## BeHg$_3$TeS$_3$ (R3m, No. 160), [1-100] axis strained uniaxially by -0.8%
GGA-PBEsol results
volume per atom: 24 Å³ per atom

## LuScTe$_2$BrCl (Pmm2, No. 25)
r2SCAN+D3(BJ) results
volume per atom: 31 Å³ per atom

## chalcopyrite GaAlP$_2$
r²SCAN results
volume per atom: 20 Å³ per atom

## CaRuSn (P4/nmm, No. 129)
BEEF-vdW results
volume per atom: 24 Å³ per atom

## CuGaI4 (C2)
GGA-PBEsol results
volume per atom: 35 Å³ per atom
observed: CuGaI4 (I-4): volume = 35.91 Å³/atom (diffraction)

## Ra2AsI (R-3m), -3% uniaxial strain along [11-20]
rev-vdW-DF2 results
volume per atom: 44 Å³ per atom

## InGa$_5$P$_5$Sb (P3m1, No. 156)
GGA-PBEsol results
volume per atom: 22 Å³ per atom

## SnSiGe$_3$O$_9$ (C2, No. 5)
MACE-MPA-0 (machine-learned potential) results
volume per atom: 13 Å³ per atom

## Al$_3$GaP$_2$As$_2$ (Amm2, No. 38)
HISS results
volume per atom: 21 Å³ per atom

## TiVMoSnS$_8$ (P2/m, No. 10)
rVV10 results
volume per atom: 20 Å³ per atom

## AgInSe$_2$ (R-3m, No. 166)
r²SCAN results
volume per atom: 23 Å³ per atom
observed: AgInSe2 (I-42d): volume = 27.27 Å³/atom (diffraction)

## LaCuBi$_2$ (P4/nmm, No. 129)
GGA-PBEsol results
volume per atom: 26 Å³ per atom

## W$_6$PtAg (Pm-3, No. 200)
mBEEF results
volume per atom: 15 Å³ per atom

## Cu$_2$HgPbS$_4$ (I-42m, No. 121)
GGA-PBEsol results
volume per atom: 22 Å³ per atom

## Mg2PbSiSb4 (I-4), +0.8% biaxial strain in the (001) plane
PET-MAD-S 1.6+D3(BJ) (machine-learned potential) results
volume per atom: 33 Å³ per atom

## SiSn (P-6m2, No. 187), ε$_{biax}$ = -2% in the (0001) plane
TM results
volume per atom: 26 Å³ per atom

## TiSnO$_4$ (I4$_1$md, No. 109)
HSE12s results
volume per atom: 11 Å³ per atom

## Sn$_5$SeTe$_4$ (C2/m, No. 12)
revPBE0 results
volume per atom: 32 Å³ per atom

## In$_2$AlGa$_3$P$_6$ (P1, No. 1)
GGA-PBEsol results
volume per atom: 22 Å³ per atom

## hexagonal diamond Si (P6$_3$/mmc, No. 194), ε$_{biax}$ = -1.5% in the (0001) plane
PET-OMat-S (machine-learned potential) results
volume per atom: 20 Å³ per atom
observed: unstrained Si (Fd-3m): volume = 20.02 Å³/atom (diffraction)

## ScAuAg$_2$ (I4/mmm, No. 139)
HISS results
volume per atom: 18 Å³ per atom

## PtCd$_2$ (Fm-3m, No. 225)
GGA-PBEsol results
volume per atom: 21 Å³ per atom

## CdZn$_2$S$_3$ (Cc, No. 9), under 4 GPa pressure
HSE06 results
volume per atom: 21 Å³ per atom

## InAl$_4$Sb$_5$ (I-4, No. 82)
GGA-PBEsol results
volume per atom: 30 Å³ per atom